We ran anisotropic Eliashberg theory in PBEsol on RhCu₂ in P3̄m1 and found that its anisotropic Eliashberg Tc is 0.1 K. We ran r²SCAN on Sr2YVO6 in P21/c and found that its density is 5.18 g/cm3 and its cohesive energy is 6.13 eV/atom. We ran r²SCAN on ThIrAl₂Si in I4mm and found that its total magnetic moment per atom is 0.0 μ_B/atom. When LaMnPO in P4/nmm is calculated with r2SCAN+rVV10, the density is 5.57 g/cm3, the energy above the convex hull of competing phases is -150 meV/atom and the cohesive energy is 5.78 eV/atom. We ran r2SCAN+rVV10 on NdMnB₂O₈ in P1̄ and found that its density is 3.73 g/cm3 and its energy above the convex hull of competing phases is 144 meV/atom. We ran PBE on Li₅Cu₂C₁₂ in P3̄m1 and found that its shear modulus G is 66 GPa and its Young's modulus of elasticity is 162 GPa. When AcPt3B in P4mm is calculated with PBE, the heat of formation is -0.8 eV/atom. We ran r2SCAN+D4 on H₄S₃O₆Cl₆ in C2 and found that its density is 2.13 g/cm3. We ran r²SCAN on Li4CoFe3O8 in R-3m and found that its total magnetic moment per atom is 0.0 μ_B/atom. When LaTi₂PtAl₅ in P4mm is calculated with r²SCAN, the largest local moment is 0.19 Bohr magnetons, the μ_0M_s is 0.02 T, the modulus of the electron spin polarization P(EF) is 9 % and the lowest energy among non-FM spin configurations, referenced to FM is 0.0 meV per magnetic atom. We ran PBE on Lu₂Ge₂O₇ in C2/m and found that its atomic volume is 14 A^3/atom. As measured, Lu2Ge2O7 (P41212) has a volume of 12.57 Å³/atom (diffraction). When Y₃Ni₁₃B₂ in P6/mmm is calculated with r²SCAN (remark: the magnetic order is undecided), the largest local moment is 0.49 Bohr magnetons, the μ_0M_s is 0.00 T, the modulus of the electron spin polarization P(EF) is 0.0 % and the lowest energy among non-FM spin configurations, referenced to FM is -2 meV per magnetic atom. In experiments on Y3Ni13B2 (phase not stated), the saturation moment per atom is 0.0139 μB (5 K, in 5 T, weak ferromagnetism). We ran HSE06 on KLaGeSe₄ in P2₁ and found that its computed lowest direct bandgap is 2.64 eV. When LuAuAl in P6̄m2 (non-spin-polarized) is calculated with r²SCAN, the heat of formation is -0.8 eV/atom. We ran r2SCAN+rVV10 on NaAgI₂ in I4̄2d and found that its atomic volume is 34 A^3/atom. When LiClO₄·H₂O in P1 is calculated with DD-RSH-CAM, the computed minimum direct energy gap less the fundamental gap with the dielectric-dependent range-separated hybrid DD-RSH-CAM is 0.14 eV. When Mn₃V₃O₈ in C2/m is calculated with r²SCAN, the largest local moment is 3.89 Bohr magnetons, the μ_0M_s is 0.31 T and the lowest energy among non-FM spin configurations, referenced to FM is -56 meV per magnetic atom. We ran r²SCAN on NaVWO₆ in P3̄ and found that its density is 5.24 g/cm3 and its cohesive energy is 5.80 eV/atom. When Ce2Mg8As7 in R-3m is calculated with r²SCAN (remark: the magnetic order is undecided), the largest local moment is 1.02 Bohr magnetons, the μ_0M_s is 0.00 T, the modulus of the electron spin polarization P(EF) is 0.0 % and the lowest energy among non-FM spin configurations, referenced to FM is -2 meV per magnetic atom. When Cs2NiI4 in I4/mmm is calculated with r2SCAN+rVV10, the largest local moment is 1.36 Bohr magnetons, the μ_0M_s is 0.00 T and the lowest energy among non-FM spin configurations, referenced to FM is -209.2 meV per magnetic atom. When BiCoF₆ in P1̄ is calculated with r2SCAN+U, the atomic volume is 15 A^3/atom. We ran PBE on TaOs in Cmcm and found that its total magnetic moment per atom is 0.0 μ_B/atom. When Rb3NaI2 in P-3m1 is calculated with r2SCAN+rVV10, the heat of formation is -1.1 eV/atom. When Th₂AsCl₂ in R3̄m is calculated with PBE, the computed bandgap energy is 0.0 eV. When TlCuThSe₃ in Cmcm is calculated with r²SCAN, the total magnetic moment per atom is 0.0 μ_B/atom. We ran r2SCAN+U on Cs₇Co₂O₆(O₂)₂ in Cm and found that its computed lowest direct bandgap is 0.87 eV. We ran r2SCAN+rVV10 on Na₄BaBi₂ in R3̄m and found that its total magnetic moment per atom is 0.0 μ_B/atom. We ran PBE on Sr₉Ca₄ in I4/m (non-spin-polarized) and found that its heat of formation is 0.0 eV/atom. When RbAlTeS in Cc is calculated with HSEsol, the computed lowest direct bandgap is 3.73 eV, the density is 3.41 g/cm3 and the energy above the convex hull of competing phases is 17 meV/atom. We ran PBE on Mn3N2 in I4/mmm and found that its density is 6.55 g/cm3, its energy above the convex hull of competing phases is 19 meV/atom, its cohesive energy is 4.72 eV/atom and its electronic density of states at the Fermi level N(EF) is 0.58 per eV per atom. When Bi2Al2Cr2O9 in Pbam is calculated with r²SCAN, the atomic volume is 12 A^3/atom. When Ni12P5 in I4/m is calculated with PBE, the atomic volume is 11 A^3/atom. Experimentally, Ni12P5 (I4/m) has a volume of 11.15 Å³/atom (diffraction).